Simulation summary

Sn5C2Ge3 (space group R3m), at 4 GPa
functional: MACE-MPA-0 (machine-learned potential)
remark: without LO-TO splitting
top zone-centre optical mode: 507 cm^-1

Ag2MgSiSe4 (space group I-4), fixed MgAg2SiS4 cell
functional: DFT-PBEsol
theoretical Eg (direct): 1.559 eV

cadmium telluride, uniaxial strain ε = -1.6% along [110]
functional: DFT-HSE06
theoretical Eg (direct): 1.454 eV
strain energy: 1.195 meV/atom
longitudinal stress in uniaxial tension (+) or compression (−): -0.675 GPa
experimental value: unstrained CdTe (cubic, F-43m): band gap = 1.44 eV (direct)

Zn2Ni2NbTi (space group P-3m1)
functional: GAM
remark: without LO-TO splitting
top zone-centre optical mode: 320 cm^-1

ordered Ge0.5Si0.5O2 (space group C2221)
functional: DFT-HSE06
theoretical Eg (direct): 6.447 eV

Ba3SrMg2P4 (space group Cm)
functional: DFT-r2SCAN
E_f: -1.22 eV per atom

ZnCdSe2 (space group P-4m2)
functional: DFT (LDA)
theoretical band gap Eg: 0.52 eV
experimental value: ZnCdSe2 (alloy, F-43m): band gap = 2.1 eV (experimental value quoted from Adachi's 2009 compilation)

Mg2Ba2P2O (space group I4/mmm)
functional: DD-r²SCANH
theoretical band gap Eg: 1.29 eV

MoVP2 (space group P-3m1)
functional: optB88-vdW
E_f: -0.72 eV per atom

Ga2Co3Sr (space group P6/mmm)
functional: AM05
average volume per atom: 15.1 Å³ per atom

barium disilicide (space group P4332), -2% equibiaxial strain in (111)
functional: SG4
average volume per atom: 23.7 Å³ per atom
experimental value: unstrained BaSi2 (P-3m1): volume = 25.20 Å³/atom (diffraction)

GaAl3Ca4O10 (space group C2/m)
functional: LAK
remark: doubtful: it includes the strain energy of another functional's geometry
E_f: -3.15 eV per atom

PtZr2S3Se3 (space group P3m1)
functional: TASK
me*: 0.65 m_e

LuCoH6 (space group R-3m), +1.5% biaxial strain in the (0001) plane
functional: DD-RSH-CAM
theoretical band gap Eg: 3.12 eV

ordered HgSe0.2Te0.8 (space group I-4m2)
functional: PET-OMat-S (machine-learned potential)
average volume per atom: 35.7 Å³ per atom

B4PAs2Sb (space group Pmm2)
functional: PET-OMAD-S (machine-learned potential)
average volume per atom: 14.0 Å³ per atom

GaInPAs (space group P2221)
functional: r²SCAN0
theoretical band gap Eg: 1.96 eV

Mo2ScB4 (space group Immm)
functional: DFT-HSE06
average volume per atom: 9.9 Å³ per atom

HgMg2P2 (space group P3m1)
functional: MN15
theoretical band gap Eg: 2.39 eV

rhenium triboride (space group R-3m)
functional: SevenNet-0 (machine-learned potential)
remark: doubtful: it relaxed to a cell whose proportions differ from the given one's by over 8%
minimum optical phonon frequency ω_min at the Γ point (imaginary modes negative): 149.9 cm^-1

Ga4InN2As3 (space group R3m), pressurized to 6 GPa
functional: DFT-r2SCAN
theoretical band gap Eg: 0.00 eV

YAlO3 (space group P21/m)
functional: DFT-r2SCAN
crystal density: 4.069 g/cm³
⟨dNN⟩: 1.889 Å
a: 5.383 Å
unit-cell edge length b: 3.509 Å
c lattice constant: 7.506 Å
conventional unit cell angle β: 109.4 °
experimental value: YAlO3 (orthorhombic perovskite, Pnma): density = 5.35 g/cm³

scheelite-type LuVO4 (space group I41/a), at 5 GPa
functional: SevenNet-l3i5 (machine-learned potential)
remark: without LO-TO splitting
top zone-centre optical mode: 813 cm^-1
experimental value: LuVO4 (I41/a) at ambient pressure: highest zone-centre phonon = 830 cm⁻¹ (Raman)

RhTiZr2 (space group P4/mmm)
functional: MACE-MPA-0 (machine-learned potential)
elastic stiffness constant C44: 39.35 GPa
Hill-averaged Poisson ratio: 0.365
isotropic aggregate VP: 5.001 km/s
aggregate shear-wave velocity VS: 2.307 km/s
Debye temperature ΘD from the average sound velocity: 290.4 K

AlTlPAs (space group P3m1)
functional: MACE-MPA-0 (machine-learned potential)
remark: without LO-TO splitting
top zone-centre optical mode: 380 cm^-1

MgNi2Nb (space group P4/mmm)
functional: DFT-PBEsol
Debye temperature ΘD from the average sound velocity: 359.4 K

In2Zn3Te2 (space group R-3m)
functional: DFT-r2SCAN
N(E) within ~0.2 eV of EF: 0.442 states/eV per atom

Sn2HfSiO6 (space group R3), -1% biaxial strain in the (0001) plane
functional: r²SCAN+rVV10
remark: without LO-TO splitting
top zone-centre optical mode: 728 cm^-1

NbTaAs2P2 (space group P-1)
functional: TM
E_f: -0.67 eV per atom

CaLiAs (space group P4/nmm)
functional: DFT-r2SCAN
remark: doubtful
hole effective mass mh* harmonically averaged over directions: 1.311 m_e

Zn2HgS3 (space group R3m)
functional: DFT (LDA)
elastic stiffness constant C13: 52.18 GPa
elastic stiffness constant C33: 137.3 GPa
elastic stiffness constant C44: 20.54 GPa
Hill-averaged Poisson ratio: 0.348
isotropic aggregate VP: 4.348 km/s
aggregate shear-wave velocity VS: 2.098 km/s

ScNa2O6I (space group R-3)
functional: SOGGA
me*: 0.72 m_e